compound, symmetry, method, result, expt.
Ce3 Ga3 Ge2 O10 S3, "P-62c, no. 190", B3LYP, theoretical least direct gap 3.29 eV, -
B2 MgAg, Pm-3m, OFR2, elastic constant C33 93.2 GPa; elastic constant C44 56.4 GPa; elastic constant C66 56.4 GPa, "C44 48 GPa (B2, single crystal, 298 K)"
hessite (Ag₂Te), -, DFT-r2SCAN, volume 23.1 Å³/atom, "volume 22.56 Å³/atom (297 K, diffraction)"
Eu2 O6 S1, "C2/c, no. 15", optB88-vdW, magnetic moment 1.33 μB/atom, -